Computed values

## NaSr2SiBr (P4mm), on the lattice of NaSr2SiI
DFT (PBEsol) results
calculated band gap: 0.00 eV

## Mg3SSeTe (P3m1, No. 156)
DFT (PBE) results
lowest optical phonon at the zone centre (negative if imaginary): 40.94 cm⁻¹
mean electronic relative permittivity: 4.843
long-wavelength refractive index (mean over directions): 2.201

## silicon dioxide (Pccn)
CHGNet 0.3.0 (machine-learned potential) results
volume: 14.0 Å³ per atom
measured: SiO2 (P3221): volume 12.54 Å³/atom (diffraction)

## Ta<sub>4</sub>Al<sub>3</sub>Ru (Im-3m)
DFT (PBEsol) results
remark: without LO-TO splitting
highest zone-center phonon: 321 cm⁻¹

## Sb<sub>2</sub>Ga<sub>2</sub>P<sub>3</sub>As (Pm)
DFT (PBEsol) results
density: 4.437 g/cm³
mean distance to the nearest neighbour: 2.411 Å
lattice constant a: 6.250 Å
lattice constant b: 3.816 Å
lattice constant c: 8.715 Å
β of the conventional cell: 97.44 °

## Au<sub>2</sub>SrSnO<sub>4</sub> (P-3m1)
DFT (PBE) results
density: 7.642 g/cm³
mean distance to the nearest neighbour: 2.081 Å
lattice constant a: 3.675 Å
lattice constant c: 12.34 Å
mean distance from the Sr site to its 6 nearest neighbours: 2.470 Å

## GeSSe (P3m1), +2% uniaxial strain along [11-20], other dimensions held
DFT (LDA) results
calculated band gap: 0.00 eV

## TaNbC2 (P-6m2), on the lattice of TaNbN2
DFT (PBEsol) results
mean distance to the nearest neighbour: 2.216 Å
mean distance from the C site to its 6 nearest neighbours: 2.217 Å

## Pt<sub>2</sub>ZnAg (P4/mmm)
DFT (PBEsol) results
formation energy: -0.23 eV per atom

## BeCo<sub>2</sub>Si (Fm-3m), at the lattice parameters of MnCo<sub>2</sub>Si
DFT (PBEsol) results
mean distance to the nearest neighbour: 2.407 Å
mean distance from the Be site to its 8 nearest neighbours: 2.407 Å

## wurtzite magnesium telluride
hybrid DFT (HSE06) results
calculated band gap: 3.13 eV
measured: band gap 3.49 eV (β, wurtzite, direct)

## Sc<sub>3</sub>BSn (Pm-3m), +2% axial strain in the [111] direction
DFT (PBE) results
volume: 20.4 Å³ per atom
measured: unstrained Sc3BSn (Pm-3m): volume 19.10 Å³/atom (diffraction)

## zirconium orthosilicate (F-43m)
hybrid DFT (HSE06) results
calculated band gap: 6.39 eV
measured: ZrSiO4 (I41/amd): band gap 7.1 eV (estimate from synchrotron-excited luminescence spectra)

## ordered PbS<sub>0.5</sub>Se<sub>0.5</sub> (P4/nmm), external pressure of 1.5 GPa
PBE0@PBE results
calculated band gap: 1.37 eV
measured: PbS0.5Se0.5 (alloy, Fm-3m) at ambient pressure: band gap 0.33 eV (300 K)

## Sr<sub>3</sub>Ti<sub>2</sub>SnO<sub>9</sub> (P4/mmm)
MACE-MPA-0 (machine-learned potential) results
remark: without LO-TO splitting
highest zone-center phonon: 751 cm⁻¹

## InGaO<sub>3</sub> (R3c), -0.8% axial strain in the [11-20] direction
DFT (PBEsol) results
mean transverse strain: 0.279 %